DFT (LDA) gives monoclinic Hf₂Ta₃C₅ [C2/m, no. 12] ([010] axis strained uniaxially by -2%) a density of states within about 0.2 eV of the Fermi level of 0.274 states/eV per atom.
MACE-MPA-0+D3(BJ) (machine-learned potential) predicts that rhombohedral InS [R3m, no. 160] (in the InSe lattice) has a lowest optical phonon at the zone centre (negative if imaginary) of 48.80 cm⁻¹.
DFT (PBE) predicts that a 2D slab of TiSeTe (in the MoSeTe lattice) has a lowest optical phonon at the zone centre (negative if imaginary) of 70.94 cm⁻¹.
DFT (PBE) predicts that rhodochrosite (MnCO₃) [R3̄c, no. 167] has a shear modulus (Hill average) of 41.03 GPa, a Young's modulus (Hill average) of 107.9 GPa, a largest spin moment on one atom of 4.194 μB, a Poisson's ratio (Hill average) of 0.315 and a longitudinal speed of sound in a polycrystal of 6.464 km/s. In the lab, it shows an ordered moment of 5 μB (calcite, for Mn).
PET-OMat-S (machine-learned potential) gives orthorhombic Li₂La₂SnSi₂ [Cmc2₁, no. 36] a formation energy of -0.6 eV per atom.
PET-OMat-S (machine-learned potential) predicts that tetragonal BaFe₂ZrO₆ [P4/mmm, no. 123] has a bulk modulus of 147 GPa.
GW (G0W0@PBE) gives cubic BP [F4̄3m, no. 216] (in the BAs lattice) a calculated band gap of 2.1 eV. Experiment gives unstrained BP (F-43m) a band gap of 2.0 eV (300 K).
SevenNet-0 (machine-learned potential) predicts that corundum V₂O₃ [R3̄c, no. 167] (remark: doubtful: it relaxed to a cell whose proportions differ from the given one's by over 8%) has a volume of 11 Å³ per atom. Measurements on it find a volume of 9.88 Å³/atom (diffraction).
DFT (PBEsol) predicts that rhombohedral CuInS₂ [R3m, no. 160] (remark: doubtful: it includes the strain energy of another functional's geometry) has a formation energy of -0.4 eV per atom. In the lab, CuInS2 (I-42d) shows a formation enthalpy of -221.7 kJ/mol.
DFT (PBEsol) gives orthorhombic TaW [Cmmm, no. 65] ((100) plane strained biaxially by -3.6%, remaining dimensions unchanged) a mean distance to the nearest neighbour of 2.700 Å, a shortest distance from Ta to its first shell of neighbours of 2.700 Å and a longest distance from Ta to its first shell of neighbours of 2.725 Å.
DFT (PBE) predicts that monoclinic GaAlNP [Cm, no. 8] (-1% (010) biaxial strain) has a volume of 15 Å³ per atom.
DFT (PBE) predicts that trigonal In₂HfZrSi₂ [P3̄m1, no. 164] has a volume of 19 Å³ per atom.